Crystal  Symmetry  System  Method  Theoretical widest gap near the Fermi level [eV]  Theoretical gap between filled and empty levels [eV]  observed
CdZnSe<sub>2</sub> (cadmium zinc selenide)  I-42d  sulfur incorporated on the selenium sublattice (S<sub>Se</sub>), 1 in every 16 substituted  DD-r²SCANH  2.255  2.255  undoped CdZnSe2 (alloy, F-43m): band gap = 2.1 eV (experimental value quoted from Adachi's 2009 compilation)